DFT results

[band alignment in G0W0 (on r2SCAN's bands)] Ba(BF4)F (Pmn21), (100) surface, atoms: as cut: ionisation energy by G0W0 = 11.05 eV, electron affinity by G0W0 = -1.30 eV
[the study of adsorption in HSE06 (starting from r2SCAN's structures)] Sc4N3 (scandium nitride) (No. 166), (0001)-oriented surface: adsorption energy of O by HSE06 = -3.762 eV
[r²SCAN] BaZn2O3 (Cmc21), (100) surface: surface energy = 0.8 J/m2
[r²SCAN] La4Ge5Si2 (No. 10), (100)-oriented surface: surface energy = 0.7 J/m2
[G₀W₀@r2SCAN] Na3LiTeO5 (P-1), atoms: as cut: theoretical band gap by G0W0 = 5.63 eV
[r²SCAN] Hf4Ir2In5 intermetallic (No. 55): density = 12.22 g/cm³, energy above competing phases = 46 meV/atom, cohesive energy = 5.25 eV/atom, states at Fermi level = 0.33 per eV per atom
[r2SCAN+U] Fe2TiO5 (iron titanium oxide) (No. 63): volume = 11 Å³/atom [measured: volume = 11.32 Å³/atom (diffraction)]
[r²SCAN] HgMoO4 (I41/a), (213) surface: surface energy = 0.4 J/m2
[r²SCAN] W2BeB (tungsten beryllium boride) (No. 38): magnetic moment = 0.0 μB/atom
[r²SCAN] ThGe2 (thorium germanide) (No. 65), (041)-oriented surface: work function = 3.6 eV
[r²SCAN] SmCoB (samarium cobalt boride) (No. 129): density = 7.34 g/cm³, energy above competing phases = -11 meV/atom, states at Fermi level = 0.60 per eV per atom
[r2SCAN+rVV10] SrCu2Sn2 intermetallic (No. 12): formation energy = -0.4 eV/atom
[r2SCAN+rVV10] Rb2PbO2 (rubidium lead oxide) (No. 2): shear modulus = 12 GPa, Young's modulus = 30 GPa
[r2SCAN+rVV10] Zr2As3Se (No. 99): formation energy = -1.1 eV/atom
[r²SCAN] Zn2SiS4 (I-42m), (112) surface (remark: from the mean of two faces 0.8 eV apart): semilocal ionisation energy = 7.54 eV, semilocal electron affinity = 4.11 eV
[r2SCAN+rVV10] Sc3MgAl (Cmcm): formation energy = -0.2 eV/atom